Compound & Symmetry & System & Functional & Result & experiment \\
\hline
tetragonal intermetallic MnRu2Al & I4/mmm, tetragonal & (001) biaxial strain, ε = -3% & PBEsol & cell length a 4.050 Å; lattice parameter c 6.074 Å; ρ_calc 9.467 g/cm^3; average nearest-neighbor distance 2.531 Å; minimum first-shell coordination distance d_min of Al 2.531 Å; d_max from Al to its first coordination shell 2.531 Å & - \\
tetragonal PbSrHf2O6 (lead strontium hafnium oxide) & P4/mmm, tetragonal & at 12 gigapascals & LDA & cell length a 4.000 Å; lattice parameter c 8.005 Å; ρ_calc 9.695 g/cm^3; average nearest-neighbor distance 2.161 Å; average distance from the Pb site to its 12 nearest neighbors 2.855 Å & - \\
W4GaAlC2 & P-6m2 & +0.5% uniaxial strain along [0001] & PBEsol & cell length a 2.997 Å; lattice parameter c 13.48 Å; ρ_calc 13.56 g/cm^3; average nearest-neighbor distance 2.277 Å; minimum first-shell coordination distance d_min of W 2.115 Å; d_max from W to its first coordination shell 2.115 Å & - \\
orthorhombic intermetallic Fe6Co5Ni & Pmmm, orthorhombic & uniaxial strain ∥ [010]: +0.8% & PBE & cell length a 2.843 Å; lattice constant b 5.737 Å; lattice parameter c 8.491 Å; ρ_calc 8.256 g/cm^3; average nearest-neighbor distance 2.461 Å; minimum first-shell coordination distance d_min of Co 2.457 Å & - \\
orthorhombic tin(II) sulfide & Pnma, orthorhombic & (100) biaxial strain, ε = -1.5% & PBEsol & cell length a 11.22 Å; lattice constant b 3.927 Å; lattice parameter c 4.164 Å; ρ_calc 5.460 g/cm^3; average nearest-neighbor distance 2.628 Å; minimum first-shell coordination distance d_min of S 2.628 Å & SnS (orthorhombic, Pnma): a = 4.329 Å (a, setting, XRD, on the paper's own axes); unstrained SnS (herzenbergite, Pnma): density 5.22 g/cm³ \\
trigonal Cs4RhCuC4 (cesium rhodium copper carbide) & P-3m1, trigonal & (11-20) biaxial strain, ε = +1.5% & PBEsol & cell length a 5.683 Å; lattice parameter c 10.28 Å; ρ_calc 4.365 g/cm^3; average nearest-neighbor distance 2.217 Å; minimum first-shell coordination distance d_min of C 1.287 Å; d_max from C to its first coordination shell 1.287 Å & - \\
rock-salt magnesia & - & at 6 gigapascals & r2SCAN & cell length a 4.150 Å; ρ_calc 3.747 g/cm^3; average nearest-neighbor distance 2.075 Å; minimum first-shell coordination distance d_min of O 2.075 Å; d_max from O to its first coordination shell 2.075 Å; relative volume change -3.201 % & MgO (fcc, Fm-3m) at ambient pressure: a = 4.2 Å; MgO (periclase, Fm-3m) at ambient pressure: density 3.58 g/cm³ (298 K) \\
AgCuAl6 & P-6m2 & at 2.5 GPa & PBEsol & cell length a 4.373 Å; lattice parameter c 7.842 Å; ρ_calc 4.263 g/cm^3; average nearest-neighbor distance 2.528 Å; average distance from the Ag site to its 5 nearest neighbors 2.562 Å & - \\
tetragonal CuBS2 & I-42d, tetragonal & (001) biaxial strain, ε = -2.4% & PBEsol & cell length a 4.827 Å; lattice parameter c 9.241 Å; ρ_calc 4.271 g/cm^3; average nearest-neighbor distance 2.000 Å; minimum first-shell coordination distance d_min of S 1.929 Å; d_max from S to its first coordination shell 1.929 Å & unstrained CuBS2 (I-42d): a = 5.044, c = 8.947 Å (powder X-ray diffraction) \\
Nb4CN3 & Pmm2 & at 9 GPa & PBE & cell length a 2.956 Å; lattice constant b 5.694 Å; lattice parameter c 5.110 Å; ρ_calc 8.218 g/cm^3; average nearest-neighbor distance 2.213 Å; minimum first-shell coordination distance d_min of Nb 2.207 Å & - \\
rhombohedral LiVO2 (lithium vanadium oxide) & R-3m, rhombohedral & uniaxial strain ∥ [0001]: -3% & PBEsol & cell length a 2.781 Å; lattice parameter c 14.44 Å; ρ_calc 4.628 g/cm^3; average nearest-neighbor distance 1.998 Å; minimum first-shell coordination distance d_min of V 1.989 Å; d_max from V to its first coordination shell 1.989 Å & unstrained LiVO2 (R-3m): density 4.4 g/cm³; unstrained LiVO2 (layered, R-3m): a = 2.841, c = 14.75 Å \\
trigonal intermetallic MnFeNi & P3m1, trigonal & uniaxial strain ∥ [0001]: -2.25% & PBEsol & cell length a 2.438 Å; lattice parameter c 5.844 Å; ρ_calc 9.358 g/cm^3; average nearest-neighbor distance 2.357 Å; minimum first-shell coordination distance d_min of Ni 2.438 Å; d_max from Ni to its first coordination shell 2.448 Å & - \\
tetragonal NaLuO2 (sodium lutetium oxide) & I41/amd, tetragonal & - & PBE & cell length a 4.532 Å; lattice parameter c 10.05 Å; ρ_calc 7.399 g/cm^3; average nearest-neighbor distance 2.238 Å & - \\
rhombohedral ordered YSc0.5Ga0.5N2 & R-3m, rhombohedral & uniaxial strain ∥ [1-100]: -1.5% & r2SCAN & cell length a 3.280 Å; lattice parameter c 31.72 Å; ρ_calc 5.806 g/cm^3; average nearest-neighbor distance 2.242 Å; minimum first-shell coordination distance d_min of Y 2.341 Å; d_max from Y to its first coordination shell 2.399 Å & - \\
monoclinic intermetallic Pt2AuAg & P2/m, monoclinic & (001) biaxial strain, ε = -0.75% & PBEsol & cell length a 4.797 Å; lattice constant b 2.764 Å; lattice parameter c 4.984 Å; ρ_calc 18.47 g/cm^3; average nearest-neighbor distance 2.764 Å; minimum first-shell coordination distance d_min of Au 2.764 Å & - \\
rhombohedral ordered Cd0.5Hg0.5S0.5Te0.5 & R3m, rhombohedral & - & PBE & cell length a 4.466 Å; lattice parameter c 21.87 Å; ρ_calc 6.233 g/cm^3; average nearest-neighbor distance 2.649 Å & - \\
hexagonal intermetallic Ti2CrCo3 & P63/mmc, hexagonal & - & PBE & cell length a 4.788 Å; lattice parameter c 7.515 Å & - \\
hcp Al & P63/mmc & - & PBEsol & cell length a 2.840 Å; lattice parameter c 4.670 Å; ρ_calc 2.746 g/cm^3; average nearest-neighbor distance 2.840 Å; minimum first-shell coordination distance d_min of Al 2.840 Å; d_max from Al to its first coordination shell 2.853 Å & Al (Fm-3m): density 2.698 g/cm³ (at STP) \\
C14 Laves phase NbFe2 & P63/mmc, hexagonal & (0001) biaxial strain, ε = +1% & PBE & cell length a 4.842 Å; lattice parameter c 7.778 Å; ρ_calc 8.604 g/cm^3; average nearest-neighbor distance 2.530 Å; minimum first-shell coordination distance d_min of Nb 2.794 Å; d_max from Nb to its first coordination shell 2.958 Å & unstrained NbFe2 (C14, P63/mmc): a = 4.84, c = 7.88 Å \\
trigonal ordered InTe0.25Se0.25S0.5 & P3m1, trigonal & - & PBE+D3(BJ) & cell length a 4.038 Å; lattice parameter c 16.64 Å; ρ_calc 5.157 g/cm^3; average nearest-neighbor distance 2.652 Å; minimum first-shell coordination distance d_min of S 2.577 Å; d_max from S to its first coordination shell 2.579 Å & - \\
trigonal ordered Hf0.8Zr0.2Se1.8Te0.2 & P3m1, trigonal & - & PBE+D3(BJ) & cell length a 3.732 Å; lattice parameter c 30.66 Å; ρ_calc 7.382 g/cm^3; average nearest-neighbor distance 2.685 Å & - \\
Pu2C3-type dilanthanum tricarbide & - & - & PBE & cell length a 8.822 Å; ρ_calc 6.072 g/cm^3; average nearest-neighbor distance 1.879 Å; minimum first-shell coordination distance d_min of La 2.707 Å; d_max from La to its first coordination shell 3.005 Å & a = 8.819 Å (Pu2C3 type), density 6.08 g/cm³ \\
monoclinic intermetallic Cu3In5 & Pm, monoclinic & - & PBEsol & cell length a 5.895 Å; lattice constant b 3.330 Å; lattice parameter c 8.157 Å; ρ_calc 8.044 g/cm^3; average nearest-neighbor distance 2.628 Å; ∠(a, c) of the conventional cell 99.62 ° & - \\
Si5Ge3 & P-43m & at 1.5 GPa & PBEsol & cell length a 5.481 Å; ρ_calc 3.614 g/cm^3; average nearest-neighbor distance 2.362 Å; minimum first-shell coordination distance d_min of Si 2.350 Å; d_max from Si to its first coordination shell 2.381 Å; relative volume change -1.673 % & - \\
SnGeTe2 & Pmn21 & - & rVV10 & cell length a 4.397 Å; lattice constant b 12.27 Å; lattice parameter c 4.755 Å; ρ_calc 5.781 g/cm^3; average nearest-neighbor distance 2.912 Å & - \\
Ni5In2As & Pbam & - & PBE & cell length a 5.260 Å; lattice constant b 10.21 Å; lattice parameter c 4.095 Å & - \\
HfZr3O8 & Pmm2 & +0.8% biaxial strain in the (100) plane & r2SCAN & cell length a 3.571 Å; lattice constant b 7.241 Å; lattice parameter c 5.254 Å; ρ_calc 7.091 g/cm^3; average nearest-neighbor distance 2.065 Å; minimum first-shell coordination distance d_min of Hf 2.050 Å & - \\
hexagonal magnesium telluride & P63mc, hexagonal & - & PBEsol & cell length a 4.559 Å; lattice parameter c 14.85 Å; ρ_calc 3.776 g/cm^3; average nearest-neighbor distance 2.788 Å; minimum first-shell coordination distance d_min of Mg 2.786 Å; d_max from Mg to its first coordination shell 2.791 Å & MgTe (wurtzite, P63mc): density 3.85 g/cm³ \\
tetragonal elemental bismuth & P4/nmm, tetragonal & at 3 gigapascals & PBE & cell length a 4.498 Å; lattice parameter c 3.253 Å; ρ_calc 10.54 g/cm^3; average nearest-neighbor distance 3.222 Å; minimum first-shell coordination distance d_min of Bi 3.222 Å; d_max from Bi to its first coordination shell 3.253 Å & Bi (trigonal, R-3m) at ambient pressure: density 9.75 g/cm³ (298 K) \\
tetragonal ScCd2VO6 (scandium cadmium vanadium oxide) & P4/mmm, tetragonal & - & PBEsol & cell length a 3.909 Å; lattice parameter c 7.661 Å; ρ_calc 5.910 g/cm^3; average nearest-neighbor distance 2.030 Å & - \\
cubic intermetallic Mn16HgAl12 & I-43m, cubic & - & PBE & cell length a 9.420 Å & - \\
orthorhombic Ti4CN3 & Cmmm, orthorhombic & (010) biaxial strain, ε = -0.8% & PBEsol & cell length a 5.936 Å; lattice constant b 8.485 Å; lattice parameter c 2.963 Å; ρ_calc 5.464 g/cm^3; average nearest-neighbor distance 2.096 Å; minimum first-shell coordination distance d_min of C 2.093 Å & - \\